Within LAK, TiFe3 (No. 123) (remark: doubtful) is found to have a magnetic moment of 1.36 μB per atom. Within AM05, HfSiS (No. 129) (+2% biaxial strain in the (001) plane) is found to have a lowest optical phonon at the zone centre (negative if imaginary) of 96.46 cm⁻¹. Within DFT-PBE, CdZn3S4 (P3m1) is found to have a lattice constant a of 3.919 Å, a lattice constant c of 12.94 Å, a density of 4.215 g/cm³, a mean distance to the nearest neighbour of 2.377 Å, a shortest distance from Zn to its first shell of neighbours of 2.349 Å and a longest distance from Zn to its first shell of neighbours of 2.388 Å. cubic SrTiO3 (Pm-3m) was studied in WC, where its electron effective mass equals 0.54 electron masses. Experiment gives it an electron mass of 1.8 mₑ (roughly, a density-of-states mass, at light doping, below 9 K, from the electronic specific heat, on Nb-doped single crystals). Within DFT-PBE, MnCoF4 (No. 35) is found to have a formation energy of -2.05 eV per atom. Within DFT (LDA), Ca2WN2 (No. 12) (+3% biaxial strain in the (100) plane) is found to have a density of states within about 0.2 eV of the Fermi level of 0.425 states/eV per atom. LuSiGeNbO8 (I-4m2) was studied in MACE-MPA-0 (machine-learned potential), where its elastic constant C44 equals 80.15 GPa, its Poisson's ratio (Hill average) equals 0.323, its longitudinal speed of sound in a polycrystal equals 7.224 km/s, its transverse speed of sound in a polycrystal equals 3.696 km/s and its elastic Debye temperature equals 544.5 K. Within PBE+D3, 3C-SiC (F-43m) (remark: without LO-TO splitting) is found to have a highest zone-center phonon of 784 cm⁻¹. In the lab, it shows a highest zone-centre phonon of 797.5 cm⁻¹ (3C (zinc blende), 292 K, FTIR reflectance). Within DFT-r2SCAN, Hf2TiMoSi4 (No. 6) (+1% biaxial strain in the (001) plane) is found to have a volume of 15.8 Å³ per atom. PtHgIn (R3m) was studied in LAK (remark: doubtful: it includes the strain energy of another functional's geometry), where its energy relative to the P3m1 order with 67% unlike pairs equals -2.429 meV/atom. Within SCAN, ScTaO4 (C2/c) (remark: doubtful: it includes the strain energy of another functional's geometry) is found to have a formation energy of -3.48 eV per atom. Y2Sc4AlN7 (No. 44) (+3% uniaxial strain along [100], other dimensions held) was studied in PET-OMAD-S (machine-learned potential), where its energy relative to the unstrained cell equals 12.13 meV/atom and its uniaxial stress, positive in tension equals 10.72 GPa. RbKLa2Se4 (No. 12) was studied in PET-OMat-S+D3(BJ) (machine-learned potential), where its volume equals 32.4 Å³ per atom. Ti2Si3C5 (No. 160) (+1.2% biaxial strain in the (0001) plane) was studied in PET-OMat-S (machine-learned potential), where its volume equals 11.8 Å³ per atom. CaSrTi2O6 (No. 99) (+3% biaxial strain in the (001) plane) was studied in rigid-ion Morse (force field) (remark: doubtful), where its volume equals 12.1 Å³ per atom. Within DFT-PBE, Re3Bi2S3 (No. 189) (remark: doubtful: it includes the strain energy of another functional's geometry) is found to have a formation energy of 0.63 eV per atom. wurtzite GaN (P63mc) was studied in DFT-PBE, where its calculated band gap equals 1.74 eV. Experiment gives it a band gap of 3.39 eV (2H, direct). Within r²SCAN+rVV10, an isolated sheet of Ti4N4Cl3Br (remark: doubtful) is found to have an ionization energy of 6.79 eV. Ga7P4Sb3 (No. 8) (Cm order with 57% unlike pairs) was studied in DFT-HSE06, where its calculated band gap equals 1.12 eV. Within DFT-PBEsol, Ta3Nb3C4N2 (No. 6) (+4.5% uniaxial strain along [001]) is found to have a density of states within about 0.4 eV of the Fermi level of 0.478 states/eV per atom. HfW3Mo2N6 (No. 12) was studied in DFT-PBE, where its volume equals 10.4 Å³ per atom. Within DFT-PBE, HfSnC2 (No. 8) (+4.5% shear strain between [010] and [001]) is found to have a calculated smallest direct gap of 1.856 eV. Within r²SCAN+D3(BJ), ordered InSe0.5S0.5 (No. 38) is found to have a volume of 28.0 Å³ per atom. WFe2B3 (Amm2) was studied in DFT (LDA) (remark: doubtful: it includes the strain energy of another functional's geometry), where its formation energy equals -0.37 eV per atom.